First-principles data

r2SCAN gives La3FeAl2O9 [Cmmm] (+1.6% uniaxial strain along [010], other dimensions held) a largest local spin magnetic moment μ_spin of 4.127 μ_B, a ΔE vs. the undeformed cell of 3.046 meV atom⁻¹ and a σ_uniaxial (tensile > 0) of 5.774 GPa.
TM predicts that AuPbBi [P3m1] (remark: doubtful: it includes the strain energy of another functional's geometry) has an enthalpy of formation of 0.06 eV/atom.
LDA predicts that V5MoSi2 [P-4m2] (remark: doubtful: it includes the strain energy of another functional's geometry) has an enthalpy of formation of -0.51 eV/atom.
SCAN predicts that 1T-TaS2 [P-3m1] has an electronic density of states near the Fermi level (within about 0.2 eV) of 0.507 states/eV per atom and a mean magnitude of the group velocity on the Fermi surface of 5.310 10⁵ m/s.
MS1 predicts that C14 TiCr2 [P63/mmc] (-3% biaxial strain in the (0001) plane) has a mean atomic volume of 12.7 Å3/atom. Measurements on unstrained TiCr2 (P63/mmc) find a volume of 14.05 Å³/atom (diffraction).
HSEsol gives Co2Ag2Rh3 [Cm] (remark: doubtful: the cell isn't fully relaxed) an electronic density of states near the Fermi level (within about 0.2 eV) of 0.425 states/eV per atom, a spin polarization near the Fermi level of -46.15 % and a largest local spin magnetic moment μ_spin of 2.295 μ_B.
r2SCAN gives TiTa4Fe5 [P4/mmm] (remark: doubtful) an electronic density of states near the Fermi level (within about 0.2 eV) of 0.800 states/eV per atom, a spin polarization near the Fermi level of 25.41 % and a largest local spin magnetic moment μ_spin of 1.974 μ_B.
PBEsol predicts that CdRhF6 [R-3] has a total magnetic moment per atom of 0.12 μB per atom.
Stillinger-Weber (force field) predicts that Hg3Zn5S5Se3 [P3m1] (-1% biaxial strain in the (0001) plane) has a ΔE vs. the undeformed cell of 1.611 meV atom⁻¹ and a mean in-plane normal stress in the tension-positive convention of -1.130 GPa.
r2SCAN+D3(BJ) predicts that In2SeS [P-6m2] has an enthalpy of formation of -0.70 eV/atom.
HSE06 gives HfNbN [P4/nmm] a compression modulus of 226 GPa.
rev-vdW-DF2 predicts that SnGeSSe [P21/m] (-2% biaxial strain in the (001) plane) has a ΔE vs. the undeformed cell of 6.352 meV atom⁻¹ and a mean in-plane normal stress in the tension-positive convention of -2.094 GPa.
PBEsol gives WMoO6 [R3m] (-1.5% biaxial strain in the (0001) plane, other dimensions held) a ΔE vs. the undeformed cell of 7.250 meV atom⁻¹ and a mean in-plane normal stress in the tension-positive convention of -5.466 GPa.
PBEsol gives Sr4BaO5 [I4/m] a mean atomic volume of 17.7 Å3/atom.
r2SCAN gives Mn4Ga2GeC [P-3m1] an electronic density of states near the Fermi level (within about 0.2 eV) of 0.486 states/eV per atom, a spin polarization near the Fermi level of -34.48 % and a largest local spin magnetic moment μ_spin of 3.597 μ_B.
PET-OMat-S (machine-learned potential) predicts that Hg3Zn3S4Te2 [P3m1] has an enthalpy of formation of -0.34 eV/atom.
PBEsol+D3 gives LaSiO [R-3m] a mean atomic volume of 19.5 Å3/atom.
r2SCAN predicts that ScAgO2 [P63/mmc] has a harmonic mean of the directional hole effective masses of 1.606 mₑ, a Hill-averaged shear modulus G_H of 39.02 GPa, a modulus of elasticity (Hill average) of 106.8 GPa, an elastic constant C11 of 215.3 GPa and an elastic constant C12 of 68.78 GPa.
rigid-ion Morse (force field) gives CaGe4O9 [C2] (+1% biaxial strain in the (010) plane) a mean atomic volume of 12.9 Å3/atom.
PBEsol predicts that Ag2HgGeS2Te2 [C2] has an energy per atom referenced to the Fmm2 atomic arrangement of -4.538 meV atom⁻¹.
r2SCAN gives RhCo4Ga5 [P4/mmm] (+1% uniaxial strain along [001]) a total magnetic moment per atom of 0.19 μB per atom.
rSCAN gives Cu7Pb [Fm-3m] an enthalpy of formation of 0.19 eV/atom.
vdW-DF3-opt2 gives Mg2STe [Pmc21] a mean atomic volume of 27.7 Å3/atom.
vdW-DF-C09 predicts that CuInSe2 [C2/m] (remark: doubtful: it includes the strain energy of another functional's geometry) has an enthalpy of formation of -0.27 eV/atom. In experiments on CuInSe2 (I-42d), the formation enthalpy is -200 kJ/mol.
r2SCAN predicts that Nb3VO10 [P1] (+0.8% biaxial strain in the (001) plane) has a ΔE vs. the undeformed cell of 0.786 meV atom⁻¹ and a mean in-plane normal stress in the tension-positive convention of 1.726 GPa.
MS-PBEl gives MnCo7 [P-6m2] (remark: doubtful: it includes the strain energy of another functional's geometry) an enthalpy of formation of 0.09 eV/atom.
r2SCAN predicts that Co5In2Ni [R3m] has a spin polarization near the Fermi level of -60.02 % and a largest local spin magnetic moment μ_spin of 2.133 μ_B.
BLYP predicts that ZrNi2Al5 [I4/mmm] has a mean atomic volume of 15.5 Å3/atom.
r2SCAN+rVV10 predicts that MnFe2PdCo2 [P4mm] (remark: doubtful: it relaxed to a cell whose proportions differ from the given one's by over 8%) has an electronic density of states near the Fermi level (within about 0.2 eV) of 0.480 states/eV per atom, a spin polarization near the Fermi level of -41.31 %, a largest local spin magnetic moment μ_spin of 3.852 μ_B and an orbital magnetic moment μ_L of the most magnetic species of 0.011 μ_B.
r2SCAN gives PdPt3Ga8 [Pm-3m] a volumetric mass density of 9.943 g cm⁻³, an average nearest-neighbor distance of 2.566 Å, a lattice parameter along the a axis of 5.931 Å and a mean Ga-site bond distance (CN = 4) of 2.568 Å.
LDA predicts that FeCo2Si [P4/mmm] (on the lattice of FeCo2Ga) has a total magnetic moment per atom of 1.26 μB per atom. As measured, unstrained FeCo2Si (phase not stated) has a saturation moment per atom of 1.5 μB (bulk sample).
PET-OMat-S (machine-learned potential) gives VMnFeGa [F-43m] an enthalpy of formation of -0.25 eV/atom.